First-principles data

Calculations on K$_2$HfI$_6$ (I4/m) with vdW-DF-cx yield a mean atomic volume of 40.0 Å^3/atom.

With HSE06, we obtain for Li$_2$FeO$_3$ (C2/m) an electronic band gap at the HSE06 level of 2.26 eV.

With r2SCAN, we obtain for Sr$_2$Cu$_3$O$_4$Br$_2$ (I4/mmm) a mean atomic volume of 18.4 Å^3/atom. When Sr2Cu3O4Br2 (I4/mmm) is measured, the volume is 18.22 Å³/atom (diffraction).

Calculations on LiVO$_3$ (P2$_1$/m) with r²SCAN+rVV10 yield a mass per unit volume of 3.33 g cm⁻³ and a cohesive energy E$_c$ of 5.56 eV atom⁻¹. When LiVO3 (monoclinic, C2/c) is measured, the density is 3.0005 g/cm³.

Calculations on PuCm$_2$O$_5$ (R$\bar{3}$m) with PBEsol yield a mean atomic volume of 13.7 Å^3/atom.

Calculations on PbCd(CN$_2$)$_2$ (I$\bar{4}$2d) with r²SCAN+rVV10 yield a mass per unit volume of 5.53 g cm⁻³ and a cohesive energy E$_c$ of 4.81 eV atom⁻¹.

Calculations on B2 CoAl (Pm$\bar{3}$m) with a calculation of the electrons' pair interaction (RPA screening on LDA's bands) yield a screened Coulomb interaction parameter μ of 0.25.

With r²SCAN+rVV10, we obtain for Ba$_3$In$_2$S$_5$Cl$_2$ (Amm2) an energy relative to competing phases of 36 meV atom⁻¹.

Calculations on Na$_5$Li(O$_2$)$_3$ (P$\bar{6}$2m) with DD-RSH-CAM yield a calculated band gap of 6.74 eV.

With r²SCAN+U, we obtain for Li$_{17}$Mn$_7$SeO$_{25}$ (C2) (remark: the magnetic order is undecided) a largest atomic magnetic moment of 3.23 Bohr magnetons and a spontaneous magnetization of 0.61 T.

With r2SCAN, we obtain for Rb$_2$HfZr$_3$O$_9$ (R$\bar{3}$m) a heat of formation of -3.29 eV atom⁻¹.

With r²SCAN+U, we obtain for Y$_2$NiFeO$_6$ (P2$_1$/c) a heat of formation of -2.68 eV atom⁻¹.

Calculations on Gd$_2$B$_3$ (Cmcm) with r2SCAN yield a net magnetization of 2.96 μ_B/atom.

With r²SCAN+U, we obtain for VOF (P2$_1$/c) a mass per unit volume of 4.31 g cm⁻³ and an energy relative to competing phases of 17 meV atom⁻¹. In the lab, VOF (rutile, P42/mnm) shows a density of 4.41 g/cm³ (X-ray density, X-ray cell).

Calculations on Li$_2$YBiI$_6$ (P2$_1$/m) with r²SCAN+D4 yield a mean atomic volume of 37.9 Å^3/atom.

With r2SCAN, we obtain for Gd$_2$Pt$_5$S$_8$ (P$\bar{4}$m2) a net magnetization of 0.00 μ_B/atom.

Calculations on LaAu$_5$Sb$_2$ (R3) with r2SCAN yield a mass per unit volume of 12.50 g cm⁻³, an energy relative to competing phases of 68 meV atom⁻¹, a cohesive energy E$_c$ of 3.66 eV atom⁻¹ and an electronic DOS g(E$_F$) of 0.35 per eV per atom.

With PBEsol, we obtain for LiCaC$_2$N (Cm) a mean atomic volume of 12.2 Å^3/atom.

Calculations on Ir$_3$TeBr$_7$ (P3m1) with r2SCAN yield a heat of formation of -0.38 eV atom⁻¹.

Calculations on K$_3$AsS$_4$ (I$\bar{4}$3m) with HSEsol yield a net magnetization of 0.00 μ_B/atom.

Calculations on BeTiN$_2$ (C2/m) with r²SCANh yield a heat of formation of -1.43 eV atom⁻¹.

With the learned potential PET-OMATPES, at its own relaxed structure and not DFT's, we obtain for V$_4$FeP$_4$ (I4/m) a mean atomic volume of the MLFF-optimized structure of 14.00 Å^3/atom, an E$_f$ (MLIP energies, MLIP-relaxed geometries) of -0.730 eV atom⁻¹ and a ΔE$_{MLIP}$ vs. competing phases (all phases MLIP-relaxed) of 95 meV atom⁻¹.

Calculations on VMoCr2Ge (Amm2) with r2SCAN yield a mean atomic volume of 13.5 Å^3/atom.

Calculations on CdTi(BO$_3$)$_2$ (R$\bar{3}$) with r2SCAN yield an incompressibility of 155 GPa.

Calculations on Ba$_2$YTaO$_6$ (R$\bar{3}$) with HSE06 yield a mean atomic volume of 15.0 Å^3/atom.

With r2SCAN, we obtain for Y$_2$RuSi$_2$ (C2/m) a net magnetization of 0.05 μ_B/atom.

With r²SCAN+rVV10, we obtain for (SF2)(N3S3F3) (P1) a net magnetization of 0.00 μ_B/atom.

Calculations on Fe$_2$F$_5$ (C2/c) with PBE yield a net magnetization of 0.00 μ_B/atom.

Calculations on MgIn$_2$Br$_4$ (Fd$\bar{3}$m) with PBE yield a heat of formation of -0.99 eV atom⁻¹.

Calculations on Cs$_3$Au$_3$Sb$_2$ (R$\bar{3}$m) with r²SCAN+rVV10 yield a mass per unit volume of 7.13 g cm⁻³, an energy relative to competing phases of -38 meV atom⁻¹ and a cohesive energy E$_c$ of 2.97 eV atom⁻¹.

With r2SCAN, we obtain for LuTaO$_4$ (P4/nbm) a mass per unit volume of 10.71 g cm⁻³, an energy relative to competing phases of 231 meV atom⁻¹ and a cohesive energy E$_c$ of 7.24 eV atom⁻¹. Measurements on LuTaO4 (phase not stated) find a density of 9.75 g/cm³.

Calculations on CsNiF3 (Pm-3m) with r²SCAN+U yield a heat of formation of -2.57 eV atom⁻¹.